Within DFT-PBEsol, hexagonal LiZnAs (lithium zinc arsenide) (space group P63mc, No. 186) is found to have a m_h* (harmonic average over directions) of 0.149 m_0, a G_VRH of 37.49 GPa, a Young's modulus (Voigt–Reuss–Hill average) of 93.78 GPa, a C11 of 120.5 GPa and a C12 of 57.32 GPa.
Within DFT (r2SCAN), rhombohedral Ta5C2Ge2Sn (space group R3m, No. 160) is found to have an average volume per atom of 17.9 Å³/atom.
Within AM05, tetragonal MgLa2GaN (magnesium lanthanum gallium nitride) (space group P4/mmm, No. 123) is found to have a N(E) within ~0.2 eV of E_F of 0.386 states/eV per atom.
Within EAM (force field), tetragonal W4Cu intermetallic (space group I4/mmm, No. 139) (remark: doubtful: it relaxed to a cell whose proportions differ from the given one's by over 8%) is found to have a G_VRH of 128.6 GPa, a Young's modulus (Voigt–Reuss–Hill average) of 331.6 GPa, a C11 of 443.6 GPa, a C12 of 185.4 GPa, a C13 of 183.2 GPa and a C33 of 377.0 GPa.
Within DD-PBE0, rhombohedral RhSc3S6 (rhodium scandium sulfide) (space group R-3, No. 148) is found to have a calculated bandgap energy of 1.14 eV.
Within r2SCAN+rVV10, α-Ti (space group P63/mmc, No. 194) (-0.5% strain applied along the [11-20] axis) is found to have a N(E) within ~0.2 eV of E_F of 0.920 states/eV per atom, a mean Fermi velocity ⟨v_F⟩ of 3.142 10⁵ m/s, an E_strain of 0.324 meV atom⁻¹ and an axial stress under uniaxial loading (tensile positive) of -0.683 GPa.
Within r2SCAN+D3(BJ)-ATM+SOC, trigonal ordered Cd0.625Hg0.375S (space group P3m1, No. 156) is found to have an electron effective mass of 0.10 m_0.
Within DFT-PBEsol, cubic TaRuAs (tantalum ruthenium arsenide) (space group F-43m, No. 216) is found to have a C44 of 83.26 GPa, a Poisson's ratio (Hill) of 0.349, a longitudinal sound velocity v_l (polycrystalline) of 5.148 km/s, a transverse elastic wave velocity in the polycrystal of 2.481 km/s and a Debye temperature from elastic constants of 321.7 K.
Within hybrid DFT (HSE06), A15 Mo3Si is found to have an average volume per atom of 14.4 Å³/atom. When it is measured, the volume is 14.58 Å³/atom (diffraction).
Within PET-OMAD-S (machine-learned potential), rhombohedral CaAu2Al intermetallic (space group R-3m, No. 166) is found to have a wavenumber of the lowest-lying optical phonon at the Brillouin zone centre (negative if imaginary) of 81.22 cm-1.
Within DFT-PBEsol, tetragonal Ti2Ru3In intermetallic (space group P4/mmm, No. 123) is found to have a room-temperature resistivity of 13.7 μΩ-cm.
Within HSE06+D3, RuO4 (space group I-42m) (at 1.5 GPa) (remark: without LO-TO splitting) is found to have a highest phonon wavenumber at q = 0 (without LO–TO splitting) of 1011 cm-1.
Within PET-OMat-S (machine-learned potential), triclinic Mg3CdHg2Se2Te4 (space group P1, No. 1) is found to have a G_VRH of 13.62 GPa, a Young's modulus (Voigt–Reuss–Hill average) of 36.37 GPa, a highest zone-center phonon frequency of the computed cell of 267.0 cm-1, a formation energy referenced to the Cm phases of Cd2HgSeTe2 and Mg2HgSeTe2 of -3.214 meV atom⁻¹, a Poisson's ratio (Hill) of 0.335 and a longitudinal sound velocity v_l (polycrystalline) of 3.230 km/s.
Within PET-OMAD-S (machine-learned potential), antiperovskite Ca3NBi (space group Pm-3m, No. 221) is found to have a Tr(κ_L)/3 at 300 K of 4.176 W/m·K and a directionally averaged lattice thermal conductivity at 300 K without isotope scattering of 4.221 W/m·K.
Within DFT (r2SCAN), monoclinic ZrTa2VSi2 (zirconium tantalum vanadium silicide) (space group Cm, No. 8) is found to have a λ of 0.527 and an electron mean free path (EMFP) at 300 K of 3.077 nm.
orthorhombic TiNi5 intermetallic (space group Cmmm, No. 65) was studied in hybrid DFT (HSE06), where its average volume per atom equals 11.1 Å³/atom.
tetragonal CsRbS (cesium rubidium sulfide) (space group P42/mmc, No. 131) was studied in DFT-PBEsol, where its electron effective mass equals 0.34 m_0.
Ba2RuInO6 (space group Fm-3m) (+0.5% biaxial strain in the (111) plane) was studied in B1WC (remark: not the ground state), where its maximum spin magnetic moment on a single atom equals 2.026 μ_B.
Within DFT (r2SCAN), hexagonal LaPtGe (lanthanum platinum germanide) (space group P63/mmc, No. 194) is found to have a N(E) within ~0.2 eV of E_F of 0.907 states/eV per atom, an isotropically averaged Drude plasma energy of 4.398 eV, a Drude plasma frequency for light polarized in the basal plane of 4.894 eV, a Drude plasma frequency for light polarized along c of 3.185 eV, a mean ρ_0 × λ over crystal directions of 11.75 10⁻¹⁶ Ω m² and an in-plane ρλ product of 10.89 10⁻¹⁶ Ω m².
Within HSE12s, VPb2Br6 (space group C2/m) (on the lattice of VPb2I6) is found to have a calculated bandgap energy of 3.25 eV.
Within DFT-PBEsol, tetragonal ordered CaZr0.5Ti0.5N2 (space group P4mm, No. 99) (remark: doubtful: two programs disagree under PBEsol) is found to have a direction-averaged optical dielectric constant of 7.879 and a zero-frequency electronic refractive index (directional average) of 2.807.
rutile SnO2 (space group P42/mnm) (-0.75% biaxial strain in the (100) plane) was studied in HISS, where its calculated bandgap energy equals 4.49 eV. Measurements on unstrained SnO2 (tetragonal, P42/mnm) find a band gap of 3.54 eV (300 K).
Within SCAN+rVV10, tetragonal Cs2TeO4 (space group I-42m, No. 121) (remark: doubtful) is found to have a m_h* (harmonic average over directions) of 7.625 m_0.
Within PET-OMAD-S (machine-learned potential), rhombohedral YTlSe2 (yttrium thallium selenide) (space group R-3m, No. 166) is found to have an average volume per atom of 27.8 Å³/atom.
Within vdW-DF-cx, cubic BaSrMgIn intermetallic (space group F-43m, No. 216) is found to have a N(E) within ~0.2 eV of E_F of 0.859 states/eV per atom and a mean Fermi velocity ⟨v_F⟩ of 3.769 10⁵ m/s.
tetragonal Hf4IrAu intermetallic (space group P4/mmm, No. 123) (+3% strain applied along the [001] axis) was studied in hybrid DFT (HSE06), where its wavenumber of the lowest-lying optical phonon at the Brillouin zone centre (negative if imaginary) equals 62.43 cm-1.
TlHgInCl6 (space group P312) was studied in hybrid DFT (HSE06), where its wavenumber of the lowest-lying optical phonon at the Brillouin zone centre (negative if imaginary) equals 28.93 cm-1.
NbZr2C (space group Cmcm) (+3% biaxial strain in the (010) plane, other dimensions held) was studied in hybrid DFT (HSE06), where its calculated bandgap energy equals 0.00 eV.
tetragonal LiYS2 (lithium yttrium sulfide) (space group I41/amd, No. 141) was studied in TPSS (remark: doubtful: it includes the strain energy of another functional's geometry), where its enthalpy of formation equals -1.95 eV atom⁻¹.
TiAgAl (space group P63/mmc) was studied in TPSS, where its N(E) within ~0.2 eV of E_F equals 0.944 states/eV per atom.
tetragonal Cs2PbCl2At2 (space group I4/mmm, No. 139) (-1% strain applied along the [110] axis) was studied in B3LYP, where its calculated E_g (direct) equals 3.485 eV.
Ruddlesden-Popper Ba2ZrO4 (space group I4/mmm) (-4.5% biaxial strain in the (001) plane) was studied in RS-DDH+SOC, where its calculated bandgap energy equals 5.41 eV.